nitratine (sodium nitrate) (R$\bar{3}$c, #167), +1.2% biaxial strain in the (0001) plane / DFT (PBEsol) / static dielectric constant κ: 5.5 [observed: unstrained NaNO3 (R-3c): static permittivity 6.85 (292 K, at 200 kHz)]
anhydrite (calcium sulfate), -0.8% biaxial strain in the (001) plane / DFT (PBEsol) / static dielectric constant κ: 6.9 [observed: unstrained CaSO4 (Cmcm): static permittivity 5.6]
GaAlAsP (Pmm2, #25), at 4.5 GPa / DFT (PBEsol) / static dielectric constant κ: 11.9
InVO$_4$ (indium vanadate) (I4$_1$/a, #88) / DFT (PBEsol) / static dielectric constant κ: 21.2
GaAlN$_2$ (gallium aluminum nitride) (R3m, #160), +0.75% uniaxial strain along [11-20] / DFT (PBEsol) / static dielectric constant κ: 9.4
ferroelectric lithium niobate / DFT (PBE) / static dielectric constant κ: 36.8 [observed: static permittivity 28 (single crystal, 298 K, component along modulating field)]
ScGaAl2O6 (P-3m1), on the lattice of ScInAl2O6 / DFT (PBE) / static dielectric constant κ: 19.2
α-quartz GeO2 (P3121) / DFT (PBE) / static dielectric constant κ: 6.4 [observed: GeO2 (P42/mnm): static permittivity 14.5 (single crystal, in the basal plane, infrared reflectance)]
ScInO$_3$ (scandium indium oxide) (R3c, #161) / DFT (PBEsol) / static dielectric constant κ: 16.5
KYS$_2$ (potassium yttrium sulfide) (R$\bar{3}$m, #166) / DFT (PBE) / static dielectric constant κ: 12.4
rhombohedral BTO, -1.5% uniaxial strain along [0001] / DFT (PBE) (remark: doubtful) / static dielectric constant κ: 37.2 [observed: unstrained BaTiO3 (trigonal perovskite, R3m): static permittivity 500 (173 to 203 K, approximate, below 100 MHz)]
Mg$_4$As$_2$Se (P$\bar{6}$m2, #187) / DFT (PBEsol) (remark: doubtful) / static dielectric constant κ: 22.1
zincblende gallium phosphide, +2.4% biaxial strain in the (001) plane / DFT (PBE) (remark: doubtful) / static dielectric constant κ: 13.5 [observed: unstrained GaP (zincblende, F-43m): static permittivity 11.1 (298 K)]
Sn3SiO8 (R-3) / DFT (PBEsol) / static dielectric constant κ: 26.8
BaAl$_2$B$_2$O$_7$ (R32, #155), +1.5% biaxial strain in the (0001) plane / DFT (PBEsol) / static dielectric constant κ: 6.4
MgZnO$_2$ (magnesium zinc oxide) (R$\bar{3}$m, #166), +1% uniaxial strain along [11-20], other dimensions held / DFT (PBEsol) / static dielectric constant κ: 17.1
ZrGeSi$_4$N$_8$ (F$\bar{4}$3m, #216) / DFT (PBEsol) / static dielectric constant κ: 15.1
Rb2ClBr (P4/mmm), -1.5% biaxial strain in the (001) plane / DFT (PBE) / static dielectric constant κ: 8.6
rocksalt cesium chloride, +2% uniaxial strain along [110] / DFT (PBEsol) / static dielectric constant κ: 6.2 [observed: unstrained CsCl (Pm-3m): static permittivity 7.2 (infrared reflectivity oscillator fit)]
monoclinic KO$_3$Cl / r²SCAN+D4 / static dielectric constant κ: 4.4 [observed: static permittivity 5.1 (298 K, at 60 MHz)]
rock-salt LiCl (Fm-3m), +1.6% uniaxial strain along [001] / DFT (PBEsol) / static dielectric constant κ: 12.2 [observed: unstrained LiCl (Fm-3m): static permittivity 11.86 (293 K)]
Ti$_2$Si$_3$C$_5$ (P3m1, #156), at 20 GPa / DFT (PBEsol) (remark: doubtful) / static dielectric constant κ: 17.9
Y$_2$InN$_3$ (yttrium indium nitride) (Immm, #71) / DFT (PBEsol) / static dielectric constant κ: 45.7
wurtzite MgO (P63mc), +2.25% biaxial strain in the (0001) plane, other dimensions held / DFT (PBE) / static dielectric constant κ: 6.6 [observed: unstrained MgO (Fm-3m): static permittivity 9.64]